Calculated properties

In the lab, RuB2 (Pmmn) shows a volume of 8.97 Å³/atom (diffraction). At the r2SCAN level, RuB2 [Pmmn] shows a volume of 9.0 Å³/atom.
According to optB86b-vdW, Mg2PbBi2 [P-3m1] has a volume of 31.1 Å³/atom.
As measured, CuGeO3 (Pmma) has a volume of 11.95 Å³/atom (diffraction). At the r²SCAN+U level, CuGeO3 [P21/c] shows a volume of 10.2 Å³/atom.
According to r²SCANh, Ag2MgSiTe4 [I-4] has a volume of 31.2 Å³/atom.
According to HSE06, Na6CdI8 [Fm-3m] has a volume of 36.1 Å³/atom.
As measured, Ba2SiO4 (Pnma) has a volume of 15.84 Å³/atom (diffraction). At the r²SCANh level, orthorhombic dibarium silicate shows a volume of 15.9 Å³/atom.
According to r2SCAN, LaRhGa6 [P4/mmm] has a volume of 18.7 Å³/atom.
At the PBEsol level, Nd4AsTe3 [Cmmm] shows a volume of 29.8 Å³/atom.
Experimentally, Cu6Fe2SnS8 (P-4m2) has a volume of 18.22 Å³/atom (diffraction). At the r2SCAN level, mawsonite (Cu6Fe2SnS8) shows a volume of 17.9 Å³/atom.
At the r2SCAN level, Ag2SiSe3 [Cmc21] shows a volume of 24.7 Å³/atom.
According to r²SCAN+rVV10, Ca3Bi4 [Cmcm] has a volume of 31.9 Å³/atom.
According to r2SCAN, B2 IrAl [Pm-3m] has a volume of 13.4 Å³/atom.
At the HSEsol level, BaAg4Te3 [Cmcm] shows a volume of 27.3 Å³/atom.
According to r²SCAN+rVV10, InSnS3 [R-3] has a volume of 23.6 Å³/atom.
At the r²SCAN+rVV10 level, Th4Ge3S [R-3m] shows a volume of 26.9 Å³/atom.
According to r²SCAN+U, Ti2VO5 [P21/m] has a volume of 11.7 Å³/atom.
Experimentally, Pt2Si (I4/mmm) has a volume of 15.49 Å³/atom (diffraction). According to r2SCAN, diplatinum silicide [P-62m] has a volume of 14.6 Å³/atom.
At the r2SCAN level, Tm3N2S [P-3m1] shows a volume of 15.6 Å³/atom.
When Li3Sb (P63/mmc) is measured, the volume is 19.88 Å³/atom (diffraction). At the HSE06+D3 level, trilithium antimonide [P63/mmc] shows a volume of 17.6 Å³/atom.
At the r2SCAN level, Ca2ZnSi [P21/m] shows a volume of 24.7 Å³/atom.
At the r2SCAN level, Ca3Al2P4 [C2/c] shows a volume of 22.3 Å³/atom.
When Ba2CuTeO6 (I4/m) is measured, the volume is 13.50 Å³/atom (diffraction). According to r²SCAN+U, Ba2CuTeO6 [I4/mmm] has a volume of 13.6 Å³/atom.
According to r2SCAN, lithium zirconium nitride [P-3m1] has a volume of 10.1 Å³/atom.
According to HSE06, AgCuZnGeTe4 [I-4] has a volume of 29.1 Å³/atom.
According to r2SCAN, Ag2BeSnS4 [I-42m] has a volume of 21.2 Å³/atom.
At the HSE06 level, Ca2BiScO6 [P21/c] shows a volume of 12.8 Å³/atom.
At the r2SCAN level, ordered HgSe0.75S0.25 [P3221] shows a volume of 27.4 Å³/atom.
According to r2SCAN, Mn6Ga2C [Fm-3m] has a volume of 13.1 Å³/atom.
At the r2SCAN level, ordered Ga0.25Al0.75N [Pm] shows a volume of 10.7 Å³/atom.
According to PBEsol, Ba3Ta4O12 [Im-3m] has a volume of 13.8 Å³/atom.
According to r²SCAN+U, lithium cobalt arsenate [Pnma] has a volume of 10.9 Å³/atom.
In the lab, LaPd2Al3 (P6/mmm) shows a volume of 18.51 Å³/atom (diffraction). According to r2SCAN, LaPd2Al3 [P6/mmm] has a volume of 18.6 Å³/atom.